First-principles data

crystal; symmetry; system; theory; remark; result; expt.
monoclinic PtTaSe4; P2/m, no. 10; -; vdW-DF-cx; -; density of states within about 0.2 eV of the Fermi energy 0.554 states/eV per atom; -
NaSb; P63/mmc; started as wurtzite; DFT (PBEsol); -; "density of states within about 0.2 eV of the Fermi energy 0.700 states/eV per atom; energy relative to the P21/c phase 686.9 meV per atom"; -
RuNiSi2; P4/mmm; -; DFT (PBEsol); -; "density of states within about 0.2 eV of the Fermi energy 0.339 states/eV per atom; Drude plasma energy ħω_p averaged over directions 5.106 eV; ωp (basal plane) 5.639 eV; c-axis unscreened plasma energy 3.822 eV; ⟨ρλ⟩ (orientational average) 12.83 10⁻¹⁶ Ω m²; in-plane ρλ product 10.81 10⁻¹⁶ Ω m²"; -
L10 iron platinum; P4/mmm, no. 123; -; MS2; -; "density of states within about 0.2 eV of the Fermi energy 0.600 states/eV per atom; average electron speed at the Fermi level 5.566 10⁵ m/s; spin polarization near EF -39.31 %; highest spin moment of any atom 3.053 μB"; ordered moment = 2.8 μB (for Fe, by neutron diffraction, on a bulk sample)
tetragonal Nb2ZrN3; I4/mmm, no. 139; -; DFT (r2SCAN); -; density of states within about 0.2 eV of the Fermi energy 0.350 states/eV per atom; -
trigonal CrRe2; P-3m1, no. 164; -; DFT (r2SCAN); -; "density of states within about 0.2 eV of the Fermi energy 0.946 states/eV per atom; average electron speed at the Fermi level 4.580 10⁵ m/s"; -
AlNbC2; P3m1; -; rSCAN; -; density of states within about 0.2 eV of the Fermi energy 0.133 states/eV per atom; -
trigonal Mg2Pb (magnesium plumbide); P-3m1, no. 164; -; PBEsol+D3(BJ); -; density of states within about 0.2 eV of the Fermi energy 0.333 states/eV per atom; -
L12 NiFe3; Pm-3m, no. 221; biaxially strained by -1.2% in the (111) plane; DFT (PBEsol); -; "density of states within about 0.2 eV of the Fermi energy 1.473 states/eV per atom; spin polarization near EF 24.47 %; highest spin moment of any atom 1.729 μB; half-trace of the in-plane stress tensor (compression negative) -5.126 GPa"; -
NbTe2; -; sheet; DFT (r2SCAN); -; density of states within about 0.2 eV of the Fermi energy 0.971 states/eV per atom; -
monoclinic WTaS2Te2; Cm, no. 8; uniaxial ε_[010] = +3%, ε⊥ = 0; r2SCAN+D3(BJ); -; "density of states within about 0.2 eV of the Fermi energy 0.520 states/eV per atom; E(ε) − E(0) 9.776 meV per atom; uniaxial stress (tension positive) 4.779 GPa"; -
hexagonal WTaSe4; P-6m2, no. 187; -; DFT (r2SCAN); -; density of states within about 0.2 eV of the Fermi energy 0.411 states/eV per atom; -
tetragonal CuBa2HgO4; P4/mmm, no. 123; -; DFT-LDA; -; density of states within about 0.2 eV of the Fermi energy 0.096 states/eV per atom; -
InZr2C MAX phase; -; ε_[0001] = -3%, uniaxial; DFT-LDA; -; density of states within about 0.2 eV of the Fermi energy 0.313 states/eV per atom; -
trigonal AgLiB2Si2; P-3m1, no. 164; at the lattice parameters of LiCuB2Si2; DFT (PBE); -; density of states within about 0.2 eV of the Fermi energy 0.139 states/eV per atom; -
B2 AuY; -; -; rSCAN; -; "density of states within about 0.2 eV of the Fermi energy 0.531 states/eV per atom; average electron speed at the Fermi level 6.816 10⁵ m/s"; -
CsCl-type AgSc; -; -; DFT-LDA; -; "density of states within about 0.2 eV of the Fermi energy 0.829 states/eV per atom; average electron speed at the Fermi level 4.446 10⁵ m/s"; -
NiHgAl4; R-3m; -1% biaxial strain in the (0001) plane; DFT (PBEsol); -; "density of states within about 0.2 eV of the Fermi energy 0.313 states/eV per atom; E(ε) − E(0) 1.678 meV per atom; half-trace of the in-plane stress tensor (compression negative) -1.502 GPa"; -
tetragonal NbHfCN; P4/mmm, no. 123; -; DFT (PBEsol); -; "density of states within about 0.2 eV of the Fermi energy 0.351 states/eV per atom; average electron speed at the Fermi level 8.196 10⁵ m/s"; -
MoGeSi; I4mm; +0.75% biaxial strain in the (001) plane; DFT-LDA; doubtful; density of states within about 0.2 eV of the Fermi energy 0.125 states/eV per atom; -
NbCo; Pm-3m; -; DFT (PBEsol); -; "density of states within about 0.2 eV of the Fermi energy 0.973 states/eV per atom; average electron speed at the Fermi level 3.098 10⁵ m/s; spin polarization near EF 5.53 %; Voigt–Reuss–Hill shear modulus 51.54 GPa; E_VRH 142.7 GPa; stiffness matrix element C11 254.0 GPa"; -
TlInAs2; P4/mmm; -; DFT (PBEsol); -; "density of states within about 0.2 eV of the Fermi energy 0.399 states/eV per atom; average electron speed at the Fermi level 7.973 10⁵ m/s"; -
Pt3NiSi4; Pm; +3% biaxial strain in the (001) plane; DFT (PBE); -; "density of states within about 0.2 eV of the Fermi energy 0.256 states/eV per atom; E(ε) − E(0) 19.15 meV per atom; half-trace of the in-plane stress tensor (compression negative) 6.798 GPa"; -
trigonal ZrHf2BC2; P3m1, no. 156; ε_[0001] = +1%, uniaxial; DFT (PBEsol); -; density of states within about 0.2 eV of the Fermi energy 0.234 states/eV per atom; -
hexagonal NiIrCo6; P-6m2, no. 187; -; DFT (PBEsol); -; "density of states within about 0.2 eV of the Fermi energy 0.985 states/eV per atom; spin polarization near EF -17.33 %; highest spin moment of any atom 1.577 μB"; -
cubic NbTi3; Pm-3m, no. 221; -; MS2; -; "density of states within about 0.2 eV of the Fermi energy 1.475 states/eV per atom; average electron speed at the Fermi level 3.461 10⁵ m/s"; -
hexagonal AlC; P63/mmc, no. 194; -; PW91; -; "density of states within about 0.2 eV of the Fermi energy 0.489 states/eV per atom; average electron speed at the Fermi level 4.812 10⁵ m/s"; -
MgCuO2; P-6m2; +2% biaxial strain in the (0001) plane, other dimensions held; DFT (r2SCAN); -; "density of states within about 0.2 eV of the Fermi energy 0.439 states/eV per atom; average electron speed at the Fermi level 2.806 10⁵ m/s; half-trace of the in-plane stress tensor (compression negative) 5.500 GPa"; -
orthorhombic BiFeCl; Pmn21, no. 31; -; DFT (r2SCAN); -; "density of states within about 0.2 eV of the Fermi energy 0.441 states/eV per atom; spin polarization near EF 11.93 %; highest spin moment of any atom 3.029 μB"; -
hexagonal Ta3C2; P63/mmc, no. 194; -; DFT (PBEsol); doubtful: the k-mesh, or the interpolation on it, may be too coarse; density of states within about 0.2 eV of the Fermi energy 0.573 states/eV per atom; -
HgBiO2; P4mm; -; DFT (r2SCAN); -; "density of states within about 0.2 eV of the Fermi energy 1.018 states/eV per atom; average electron speed at the Fermi level 1.435 10⁵ m/s"; -
trigonal Ge2SbGaTe5; P3m1, no. 156; biaxially strained by +0.75% in the (0001) plane; DFT-LDA; -; density of states within about 0.2 eV of the Fermi energy 0.271 states/eV per atom; -